Ti3NiSi4 (Pm), +2.25% biaxial strain in the (001) plane, other dimensions held; DFT-r2SCAN; theoretical E_g: 0.00 eV
AlGaIn2N4 (P21, #4); AM05; theoretical E_g: 0.85 eV
pre-perovskite O3PbTi, (001)-plane biaxial strain: +3%; LAK; theoretical E_g: 3.04 eV
Ba3O4Sn, two-dimensional structure; PW91; theoretical E_g: 0.83 eV
Ge2N4Si (Pm, #6), -1% [010] uniaxial strain; DFT (LDA); theoretical E_g: 3.15 eV
NiPdSi (F-43m, #216); LDA (VWN); theoretical E_g: 0.00 eV
AuCoCu2Sn4 (P3m1, #156); DFT-PBEsol; theoretical E_g: 0.00 eV
AsLiNa2O4 (P-6m2, #187), at the lattice parameters of Na2LiSbO4; DFT-r2SCAN; theoretical E_g: 0.00 eV
CdZnS2 (R3m); HSE06@PBE; theoretical E_g: 2.31 eV
CrO4Sr2 (Fmmm, #69); DFT-r2SCAN (remark: not the ground state); theoretical E_g: 0.00 eV [experiment: CrO4Sr2 (I4/mmm): band gap = 0.3 eV (film, in-plane optical conductivity)]
CdMgO6Sn2 (R3, #146), (11-20)-plane biaxial strain: +1.5%; HSE06@PBE; theoretical E_g: 3.02 eV
ordered W0.5Mo0.5 (Cmme, #67), (001)-plane biaxial strain: +0.8%; DFT (LDA); theoretical E_g: 0.00 eV
B1 AgF, (110)-plane biaxial strain: -1%; DFT (LDA); theoretical E_g: 0.00 eV [experiment: unstrained AgF (rocksalt, Fm-3m): band gap = 2.8 eV (indirect)]
gamma-CuTi-type AgTi, (001)-plane biaxial strain: -0.75%; PW91; theoretical E_g: 0.00 eV
wurtzite BeTe, (0001)-plane biaxial strain: +1.5%, cell clamped out of plane; vdW-DF-cx; theoretical E_g: 2.75 eV [experiment: unstrained BeTe (F-43m): band gap = 2.8 eV]
HfO6Pb2Ti (I4/m, #87), (001)-plane biaxial strain: +1.6%; DFT-PBE; theoretical E_g: 2.17 eV
AlGa2P3 (Imm2, #44); DFT-PBE; theoretical E_g: 1.68 eV
low cristobalite (O2Si), +2% [110] uniaxial strain; PBE0@PBE; theoretical E_g: 7.98 eV [experiment: unstrained O2Si (phase not stated): band gap = 9.0 eV (300 K)]
Mo2NbS8W (Pmm2, #25), +2.4% [100] uniaxial strain; WC; theoretical E_g: 0.00 eV
NaCl-type SeSr; GW (G₀W₀@PBE); theoretical E_g: 3.58 eV [experiment: optical gap = 3.73 eV (NaCl type, 300 K, absorption edge)]
IIn4O4P (C2/m, #12); DFT-r2SCAN; theoretical E_g: 0.00 eV
ordered Zn0.5Hg0.5Br2, two-dimensional structure; PBE+D4; theoretical E_g: 1.99 eV
Se6SnWZr (P3m1, #156); SCAN; theoretical E_g: 0.00 eV
HgPbS2 (R-3m, #166); DFT-PBE (remark: doubtful: so small a gap may close between the k-points); theoretical E_g: 0.02 eV